First-principles data

At the SOGGA level, MnPt7Si2 in I4/mmm shows a density of states within about 0.2 eV of the Fermi level of 0.443 states/eV per atom, a spin polarisation near the Fermi level of 10.18 % and a largest spin moment on one atom of 3.757 μB.
According to r²SCANh, CdHg3Zn4Se8 in P3m1 has a theoretical smallest direct gap of 0.734 eV.
According to optPBE-vdW, CaAuGa in Pnma (+1.8% shear strain between [001] and [100]) has a density of states within about 0.4 eV of the Fermi level of 0.503 states/eV per atom.
According to r2SCAN, NbGaF3 in Pm-3m has a formation energy of -1.7 eV/atom.
At the PBEsol level, TlIrS2 in P6_3/mmc shows a density of states within about 0.2 eV of the Fermi level of 0.228 states/eV per atom, a shear modulus (Hill average) of 24.99 GPa, a Young's modulus (Hill average) of 67.46 GPa, an elastic constant C11 of 148.6 GPa, an elastic constant C12 of 69.42 GPa and an elastic constant C13 of 59.41 GPa.
According to HSE06, YCuC in P4_2/mmc has a volume of 16 Å³/atom.
According to CHGNet 0.3.0+D3(BJ) (machine-learned potential), β-FeSi2 (biaxially strained by -2% in the (010) plane) has an energy relative to the unstrained cell of 6.371 meV/atom and a mean in-plane stress, positive in tension of -4.659 GPa.
According to HSE06, FeCoSi in P3m1 (+2% biaxial strain in the (11-20) plane) has a theoretical band gap of 0.0 eV.
According to B3PW91, InGaAl4As4P2 in Cm (using the InGaAl4Sb4P2 cell parameters) has a theoretical smallest direct gap of 1.313 eV and a median energy of the optical transitions of 4.737 eV.
At the PET-OMat-S (machine-learned potential) level, U3ReO12 in Im-3m (+0.75% biaxial strain in the (110) plane) shows an energy relative to the unstrained cell of 1.188 meV/atom and a mean in-plane stress, positive in tension of 1.441 GPa.
At the PBEsol level, ScTaRuIn in P4mm shows a volume of 18 Å³/atom.
At the PBEsol level, CdZrF6 in Cmme (remark: doubtful: two programs disagree under PBEsol) shows an onset of strong absorption (10 per μm) of 5.885 eV and an extinction coefficient at 193 nm of 0.267.
Experimentally, unstrained Ca3V2O8 (R3c) has an optical gap of 3.55 eV (powder, UV-vis diffuse reflectance onset). At the HSE06 level, Ca3V2O8 in C2/m ([010] axis strained uniaxially by -0.75%) shows a theoretical band gap of 5.1 eV.
At the HSE06+D3 level, CaPS3 in R-3 (+3% uniaxial strain along [1-100]) shows a lattice constant c of 19.80 Å, a density of 2.249 g/cm³, a mean distance to the nearest neighbour of 2.186 Å, a shortest distance from Ca to its first shell of neighbours of 2.837 Å, a longest distance from Ca to its first shell of neighbours of 2.940 Å and a mean transverse strain of -0.655 %.
At the r2SCAN level, MnFeGe in P6_3/mmc (under 3 GPa pressure) shows a density of states within about 0.2 eV of the Fermi level of 0.968 states/eV per atom, a spin polarisation near the Fermi level of -67.99 % and a largest spin moment on one atom of 3.508 μB.
According to HSE06, MgCd2Zn2O5 in P1 has a theoretical smallest direct gap of 1.970 eV.
At the PBEsol level, As2InSe4Cl in C2/m shows a mean distance from the As site to its 8 nearest neighbours of 2.942 Å.
According to PET-OMat-S (machine-learned potential), Lu3NiGa2In3 in P-62m has a volume of 21 Å³/atom.
At the LDA level, spinel MgIn2Se4 (remark: doubtful: it includes the strain energy of another functional's geometry) shows an energy relative to the R-3m structure of 3.01 meV/atom.
At the MACE-MPA-0 (machine-learned potential) level, Nb5Ga2C3 in R-3m shows a lowest optical phonon at the zone centre (negative if imaginary) of 69.61 cm⁻¹.
At the r2SCAN level, Ba2Os2O7 in Fd-3m shows a density of states within about 0.4 eV of the Fermi level of 0.713 states/eV per atom.
When Bi (R-3m) at ambient pressure is measured, the volume is 34.99 Å³/atom (4 K, diffraction). According to LDA, Bi in Pnma (at 6 GPa) has a volume of 28 Å³/atom.
Experiment gives unstrained MgGeO3 (C2/c) a volume of 10.88 Å³/atom (293 K, diffraction). According to PBEsol, post-perovskite MgGeO3 (biaxially strained by +1% in the (001) plane) has a volume of 9 Å³/atom.
At the TASK level, Ba5Bi2OS in P4/mmm shows an electron effective mass of 0.31 m_e.